DFT results

formula; space group; system; method; remark; result; experiment
Cs2 P2 Si1; Ibam; -; r²SCAN; -; "density 3.535 g/cm³; mean distance to the nearest neighbour 2.772 Å; lattice constant a 7.550 Å; lattice constant b 14.30 Å; lattice constant c 6.194 Å; mean distance from the Si site to its 4 nearest neighbours 2.283 Å"; a = 14.127, b = 7.462, c = 6.196 Å (published cell from J. Less-Common Met. 175, on the paper's own axes)
Au2 Ge1 La1 Si1; I4mm; -; r²SCAN; -; "density 10.39 g/cm³; mean distance to the nearest neighbour 2.643 Å; lattice constant a 4.416 Å; lattice constant c 10.39 Å; mean distance from the Au site to its 4 nearest neighbours 2.612 Å"; -
F2 In1 O6 Sc1 Se2; Pm; -; r²SCAN; -; "density 4.253 g/cm³; mean distance to the nearest neighbour 1.822 Å; lattice constant a 4.162 Å; lattice constant b 6.689 Å; lattice constant c 6.349 Å; β of the conventional cell 93.72 °"; -
Bi1 La4 O6 Y1; C2/m; -; PBEsol; -; "density 7.487 g/cm³; mean distance to the nearest neighbour 2.407 Å; lattice constant a 18.08 Å; lattice constant b 3.658 Å; lattice constant c 6.778 Å; β of the conventional cell 110.0 °"; -
Co1 In1 Ir1 Lu1; F-43m; -; r²SCAN; -; "density 13.44 g/cm³; mean distance to the nearest neighbour 2.789 Å; lattice constant a 6.442 Å; mean distance from the Lu site to its 8 nearest neighbours 2.789 Å"; -
Ge1 Mo1 Pd1; P-62m; -; r²SCAN; -; "density 10.07 g/cm³; mean distance to the nearest neighbour 2.490 Å; lattice constant a 6.323 Å; lattice constant c 3.930 Å; mean distance from the Mo site to its 11 nearest neighbours 2.853 Å"; -
Al1 Pd1 Rh1 Zr1; F-43m; -; r²SCAN; -; "density 8.443 g/cm³; mean distance to the nearest neighbour 2.755 Å; lattice constant a 6.363 Å; mean distance from the Rh site to its 8 nearest neighbours 2.755 Å"; -
Na2 S2 Sr1; P-3m1; -; r²SCAN; -; "density 2.666 g/cm³; mean distance to the nearest neighbour 2.814 Å; lattice constant a 4.431 Å; lattice constant c 7.242 Å; mean distance from the Sr site to its 6 nearest neighbours 3.067 Å"; -
Al4 Mg1 Sr1; P6/mmm; +1% [11-20] uniaxial strain; r²SCAN; doubtful: the k-mesh, or the interpolation on it, may be too coarse; "density 2.704 g/cm³; mean distance to the nearest neighbour 2.848 Å; shortest distance from Sr to its first shell of neighbours 3.443 Å; mean transverse strain -0.378 %"; -
Cd2 Se1 Te1; I-42d; -; r²SCAN; -; "density 5.607 g/cm³; mean distance to the nearest neighbour 2.711 Å; lattice constant a 6.347 Å; lattice constant c 12.69 Å; mean distance from the Cd site to its 4 nearest neighbours 2.750 Å"; -
Al1 Ga2 N4 Sc1; R-3m; -; r²SCAN; -; "density 5.756 g/cm³; mean distance to the nearest neighbour 2.109 Å; lattice constant a 3.020 Å; lattice constant c 29.30 Å; mean distance from the Ga site to its 6 nearest neighbours 2.125 Å"; -
Al6 Cu1 Pt1; P4/mmm; -; r²SCAN; -; "density 5.917 g/cm³; mean distance to the nearest neighbour 2.720 Å; lattice constant a 5.502 Å; lattice constant c 3.898 Å; mean distance from the Pt site to its 12 nearest neighbours 2.771 Å"; -
C3 Ge2; C2/m; -; HSE06; -; "density 5.622 g/cm³; mean distance to the nearest neighbour 1.761 Å; lattice constant a 15.75 Å; lattice constant b 3.113 Å; lattice constant c 4.549 Å; β of the conventional cell 106.2 °"; -
Mo1 Nb1 Pt6; P-6m2; -; r²SCAN; -; "density 18.26 g/cm³; mean distance to the nearest neighbour 2.730 Å; lattice constant a 5.543 Å; lattice constant c 4.645 Å; mean distance from Mo to its 12 nearest neighbours 2.784 Å; mean distance from Nb to its 12 nearest neighbours 2.790 Å"; -
Ba1 S3 Zr1; Pm-3m; -; r²SCAN; -; "density 4.232 g/cm³; mean distance to the nearest neighbour 2.724 Å; lattice constant a 5.032 Å; mean distance from the S site to its 2 nearest neighbours 2.516 Å"; -
Al1 Co2 Ni2; C2/m; -; PBEsol; -; "density 8.032 g/cm³; mean distance to the nearest neighbour 2.431 Å; lattice constant a 7.752 Å; lattice constant b 3.524 Å; lattice constant c 5.477 Å; β of the conventional cell 133.6 °"; -
S5 Se1 Ti3; Cm; -; r2SCAN+D3(BJ); -; "density 3.612 g/cm³; mean distance to the nearest neighbour 2.414 Å; lattice constant a 12.98 Å; lattice constant b 3.424 Å; lattice constant c 8.284 Å; β of the conventional cell 107.1 °"; -
Cu3 Ir2 Mo3; Amm2; -; PBEsol; -; "density 13.00 g/cm³; mean distance to the nearest neighbour 2.578 Å; lattice constant a 4.319 Å; lattice constant b 5.326 Å; lattice constant c 9.584 Å; mean distance from the Ir site to its 12 nearest neighbours 2.694 Å"; -
O1 Ta1; P4/nmm; -; r²SCAN; -; "density 14.24 g/cm³; mean distance to the nearest neighbour 2.192 Å; lattice constant a 2.856 Å; lattice constant c 5.632 Å; mean distance from the Ta site to its 6 nearest neighbours 2.338 Å"; -
Ca1 Mg1 Sn1; Pnma; -; r²SCAN; -; "density 3.766 g/cm³; mean distance to the nearest neighbour 3.025 Å; lattice constant a 7.870 Å; lattice constant b 4.698 Å; lattice constant c 8.735 Å; mean distance from the Sn site to its 9 nearest neighbours 3.158 Å"; a = 7.86, b = 4.66, c = 8.74 Å (on the paper's own axes)
Mo9 Ti1 V2; Immm; -; r²SCAN; -; "density 9.236 g/cm³; mean distance to the nearest neighbour 2.683 Å; lattice constant a 4.416 Å; lattice constant b 6.236 Å; lattice constant c 13.23 Å; mean distance from V to its 8 nearest neighbours 2.693 Å"; -
Cl4 Cs2 Rb1 Tl1; I4/mmm; -; r²SCAN; -; "density 3.710 g/cm³; mean distance to the nearest neighbour 3.356 Å; lattice constant a 6.785 Å; lattice constant c 13.56 Å; mean distance from Rb to its 6 nearest neighbours 3.423 Å; mean distance from Cs to its 6 nearest neighbours 3.393 Å"; -
Cd1 Na2 O4 Sn1; I-4; -; r²SCAN; -; "density 4.444 g/cm³; mean distance to the nearest neighbour 2.078 Å; lattice constant a 5.194 Å; lattice constant c 9.448 Å; mean distance from the O site to its 4 nearest neighbours 2.191 Å"; -
K2Li4BiAs; Pmm2; -; HSE06; -; "density 3.092 g/cm³; mean distance to the nearest neighbour 2.812 Å; lattice constant a 4.639 Å; lattice constant b 6.914 Å; lattice constant c 6.527 Å; mean distance from Bi to its 6 nearest neighbours 2.822 Å"; -